Calculations on MnFeNi₆ [P4/mmm, No. 123] with SCAN yield a net moment of 1.35 μB/atom.

Calculations on ScBi₂AlO₆ [R3, No. 146] (biaxially strained by +3% in the (0001) plane) with DFT-PBEsol (remark: doubtful) yield a hole mass (harmonic mean over directions) of 2.180 m_e.

Calculations on HgZnS₂ [P3m1, No. 156] (ε_[0001] = +1.6%, uniaxial) with PW91 (remark: without LO-TO splitting) yield a top optical phonon of 326 cm-1.

Calculations on CdSnTe2 [P-6m2] with rSCAN yield a density of states within about 0.2 eV of the Fermi level of 0.239 states/eV per atom.

Calculations on GaAl5N6 [R3] with DFT-PBEsol yield an elastic constant C13 of 103.8 GPa, an elastic constant C33 of 368.3 GPa, an elastic constant C44 of 106.4 GPa, a Poisson's ratio (Hill average) of 0.255, a Vickers hardness (empirical estimate) of 17.72 GPa and a longitudinal speed of sound in a polycrystal of 9.734 km/s.

With PBE+D3(BJ), we obtain for CdSn₂ZnO₄ [P4mm, No. 99] (cell parameters taken from MgSn₂ZnO₄) a mean electron mass of 0.37 m_e.

With RPBE, we obtain for Ge₃Si₃N₈ [R3̄m, No. 166] (+1.5% biaxial strain in (0001), no Poisson relaxation) a calculated band gap of 2.43 eV.

With PET-OMat-S (machine-learned potential), we obtain for Si₆C [R3m, No. 160] a volume of 17.4 Å³/atom.

Calculations on Ba₂PtAuAs₂ [P6̄m2, No. 187] (biaxially strained by -1.5% in the (112̄0) plane) with DFT-PBE yield a lattice constant a of 4.422 Å, a lattice constant c of 9.373 Å, a density of 8.432 g/cm³, a mean distance to the nearest neighbour of 2.831 Å, a shortest distance from Pt to its first shell of neighbours of 2.550 Å and a longest distance from Pt to its first shell of neighbours of 2.580 Å.

In experiments on SiO2 (P3121), the volume is 12.58 Å³/atom (diffraction). With DFT-PBEsol, we obtain for SiO₂ (silica) [Pna2₁, No. 33] a volume of 15.0 Å³/atom.

Calculations on LuScO₃ (lutetium scandate) [R3m, No. 160] with DFT-PBEsol yield a density of 6.958 g/cm³, a mean distance to the nearest neighbour of 2.070 Å, a lattice constant a of 3.475 Å, a lattice constant c of 18.34 Å and a mean distance from the Lu site to its 6 nearest neighbours of 2.239 Å.

With DFT-PBEsol, we obtain for TaCo2Ag [P4/mmm] a mean Fermi velocity of 4.213 10⁵ m/s.

Calculations on Rb₂Pb₂H₅Br [P4/mmm, No. 123] with DFT-PBE yield an energy of formation of -0.16 eV/atom.

Calculations on anti-CdI2-type tantalum hemicarbide with DFT-PBEsol (remark: without LO-TO splitting) yield a top optical phonon of 666 cm-1.

With DFT (LDA), we obtain for Li₂MgPb [Fm3̄m, No. 225] (cell parameters taken from Li₂CdPb) a bulk modulus of 40 GPa.

With DFT-PBEsol, we obtain for AgCrSSe [R3m] (+1.5% uniaxial strain along [0001]) a volume of 18.9 Å³/atom.